wadsleyite (Mg2SiO4) (Imma): theory against experiment

Formation energy: lab: -2139 kJ/mol, or -3.1676 eV/atom (formation enthalpy, wadsleyite, 298 K); -2142 kJ/mol, or -3.1715 eV/atom (formation enthalpy, β, 298 K); -2142 kJ/mol, or -3.1715 eV/atom (formation enthalpy, β, 298 K, assessed from calorimetry and phase equilibria) | calculated: PBEsol -2.856 eV/atom; r2SCAN -3.041 eV/atom; MACE-MPA-0 (machine-learned potential) -2.915 eV/atom; r2SCAN+rVV10 -3.095 eV/atom; HSE06 -2.886 eV/atom; the RPA on formation and cohesion (on r2SCAN's orbitals) -3.12 eV/atom; SevenNet-l3i5 (machine-learned potential) -2.766 eV/atom; r2SCAN+D3(BJ) -3.094 eV/atom
Bulk modulus: lab: 174 GPa (β-spinel, 300 K); 172 GPa (β-phase (wadsleyite)); 170 GPa (wadsleyite, single crystal, 298 K, adiabatic, anhydrous, Brillouin scattering); 166 GPa (β (modified spinel), with K' = 4) | calculated: r2SCAN+rVV10 176 GPa; r2SCAN 172 GPa
Transverse speed of sound: lab: 5.73 km/s (wadsleyite) | calculated: r2SCAN 5.76 km/s
Shear modulus: lab: 113.9 GPa (wadsleyite, polycrystal, anhydrous, resonance ultrasound spectroscopy); 114 GPa (β, 300 K); 111.3 GPa (wadsleyite, polycrystal, 300 K, anhydrous, ultrasonic interferometry) | calculated: r2SCAN 115 GPa; r2SCAN+rVV10 117 GPa
Debye temperature: lab: 888 K (β, from elastic constants, from room-temperature mean sound velocity) | calculated: r2SCAN 893 K
Longitudinal speed of sound: lab: 9.55 km/s (β, polycrystal, 298 K, ultrasonic); 9.69 km/s (β-phase, 298 K, isotropic average from elastic moduli); 9.65 km/s (Brillouin scattering) | calculated: r2SCAN 9.68 km/s
Density: lab: 3.47 g/cm³ (β, 298 K) | calculated: r2SCAN 3.47 g/cm³; HSE06 3.474 g/cm³; r2SCAN+rVV10 3.5 g/cm³; PBEsol 3.456 g/cm³
Volume: lab: 9.61 Å³/atom (diffraction); 9.61 Å³/atom (diffraction) | calculated: r2SCAN+D3(BJ) 9.496 Å³/atom; r2SCAN+rVV10 9.54 Å³/atom; MACE-MPA-0 (machine-learned potential) 9.982 Å³/atom; rigid-ion Morse (force field) 9.88 Å³/atom; CHGNet 0.3.0+D3(BJ) (machine-learned potential) 9.666 Å³/atom; r2SCAN 9.6 Å³/atom; HSE06 9.607 Å³/atom; PBEsol 9.658 Å³/atom; SevenNet-l3i5 (machine-learned potential) 9.958 Å³/atom; PET-OMAD-S (machine-learned potential) 9.688 Å³/atom